| crystal | symmetry | system | experiment | method | remark | electron effective mass m* [m0] |
|---|---|---|---|---|---|---|
| CsRbH2Cl4 | I422, no. 97 | at 1 GPa | - | BEEF-vdW | - | 0.46 |
| wurtzite-kesterite Cu2ZnSiS4 | - | - | - | PBEsol | - | 0.20 |
| C4H6I2N2Zn | Cmcm, no. 63 | at 2 GPa | - | GLLB-SC | doubtful | 1.95 |
| C20H10N2 | P-1 | - | - | TASK | - | 3.44 |
| CsHS | P21/m, no. 11 | - | - | r²SCAN | - | 0.41 |
| Mg6TiO8 | Fm-3m, no. 225 | - | - | MS1 | doubtful | 3.01 |
| CClN | I4mm, no. 107 | at 4.5 GPa | - | rVV10 | doubtful: two programs disagree under rVV10 | 1.08 |
| C7BrF4N | Pna21, no. 33 | - | - | r2SCAN+D3(BJ)+SOC | - | 3.14 |
| Cd2Al3GaTe8 | C2, no. 5 | - | - | PBEsol | - | 0.39 |
| Pb4Cd2Se5Te | P-3m1, no. 164 | - | - | PBEsol | doubtful: the gap is so narrow that the bands may be inverted | 0.14 |
| HgMg4Se2Te3 | R3m, no. 160 | - | - | AM05 | - | 0.13 |
| Li2Ba2AsBi | P-6m2, no. 187 | - | - | mBJ | - | 0.44 |
| SiN2 | Pa-3, no. 205 | (001) plane strained biaxially by +2.4%, remaining dimensions unchanged | - | optB86b-vdW | - | 0.63 |
| SrTiO3 | Amm2, no. 38 | - | SrTiO3 (Pm-3m): electron mass 1.5 mₑ (a cyclotron mass, at a low temperature, by quantum oscillations, on electron-doped single crystals) | MGGAC | - | 0.67 |
| C12H10Cl2ZnN2O4 | P-1, no. 2 | same cell size and shape as C12H10Cl2HgN2O4 | - | r2SCAN+D3(BJ) | doubtful | 5.44 |
| As2SeOBr2 | Pm, no. 6 | - | - | PBEsol | - | 0.47 |
| C4H8N10O8 | P-1, no. 2 | at 1 GPa | - | LDA | doubtful | 4.24 |
| HfMnIrGe | F-43m, no. 216 | - | - | r²SCAN | - | 0.38 |
| Ta4Ir5Bi5 | I-4, no. 82 | - | - | mBJ | doubtful | 0.44 |
| CSe2 | Pnma, no. 62 | - | - | r2SCAN+rVV10 | doubtful | 1.41 |
| KCaPO4 | P21/c, no. 14 | - | - | LDA | - | 0.56 |
| Mo3WS8 | Imm2, no. 44 | - | - | GFN1-xTB (tight binding) | - | 0.79 |
| CH4 | I-43m, no. 217 | - | - | LDA | - | 0.63 |
| Ti2SiGeO8 | I-4m2, no. 119 | same cell size and shape as Zr2SiGeO8 | - | SCAN+rVV10 | - | 4.36 |